Simulation summary

| Compound | Space group | System | Functional | Remark | Mean atomic volume [Å^3/atom] | measured |
|---|---|---|---|---|---|---|
| Al2WZn | I-4m2 | at 15 GPa | HISS | - | 13 | - |
| ordered Ga0.75Al0.25As0.25Sb0.25P0.5 | Pmm2 | - | DFT-r2SCAN | - | 23 | - |
| S3Sn2 | C2/m | - | vdW-DF-cx | - | 23 | S3Sn2 (Pnma): volume = 23.34 Å³/atom (diffraction) |
| zinc-blende AlAs | F-43m | - | GFN1-xTB (tight binding) | - | 22 | volume = 22.67 Å³/atom (diffraction) |
| Ba2CuIn | Fm-3m | - | PET-OMAD-S (machine-learned potential) | - | 33 | - |
| AgSn2 | I4/mcm | - | DFT-PBEsol | - | 23 | - |
| Cu2TiS3 | C2/m | - | DFT-HSE06 | - | 17 | - |
| AuNi4 | R-3m | at 4 GPa | DFT-PBEsol | - | 12 | - |
| Mo2PtTi3 | P4/mmm | - | DFT-HSE06 | - | 16 | - |
| AgLiPtSn | F-43m | - | DFT-r2SCAN | - | 17 | - |
| Au3BMg | Pm-3m | - | MACE-MPA-0 (machine-learned potential) | - | 17 | - |
| HgZn2CdSSe3 | Cm | - | DFT-PBEsol | - | 24 | - |
| CdKNaS2 | P2/c | - | DFT-PBEsol | - | 32 | - |
| Ir | - | -0.8% uniaxial strain along [110] | r²SCAN+rVV10 | - | 14 | unstrained Ir (Fm-3m): volume = 14.15 Å³/atom (diffraction) |
| NaCaSb | F-43m | - | MS0 | - | 34 | - |
| AlC2Ta | P4/mmm | - | r²SCAN-L | - | 10 | - |
| Ru3Zn | P-6m2 | +2% biaxial strain in the (10-10) plane | DFT-r2SCAN | - | 14 | - |
| Sr4Te3 | R-3m | -1% uniaxial strain along [11-20] | PET-MAD-S 1.6 (machine-learned potential) | - | 42 | - |
| InS | Pnnm | - | DFT-PBEsol | doubtful: it relaxed to a cell whose proportions differ from the given one's by over 8% | 23 | volume = 23.29 Å³/atom (diffraction) |
| As3HgO6Tl | R3 | - | r²SCAN+rVV10 | - | 19 | - |
| Pt6SnPb5 | R32 | - | r²SCAN+SOC | - | 22 | - |
| O2Sn | C2/m | - | DFT-r2SCAN | - | 14 | O2Sn (P42/mnm): volume = 11.92 Å³/atom (diffraction) |
| Au6Nb2Ta | R-3m | at 6 GPa | r²SCAN+SOC | - | 17 | - |
| CrB-type BNi | - | - | HISS | - | 8 | volume = 8.02 Å³/atom (diffraction) |